In experiments on BeGeN2 (Pmc21), the band gap is 4.9 eV (powder, diffuse reflectance). When orthorhombic BeGeN₂ (space group Pna2₁) is calculated with HSE06, the computed minimum vertical gap between the valence and conduction bands is 4.97 eV and the computed E_gap with SO coupling is 4.96 eV. When rhombohedral AlCdSbTe(112̄0) surface (space group R3m) (against: CdTe) is calculated with r²SCAN+rVV10, the semilocal ionisation potential IP = E_vac − EV is 5.19 eV and the EA (semi-local DFT) is 3.69 eV.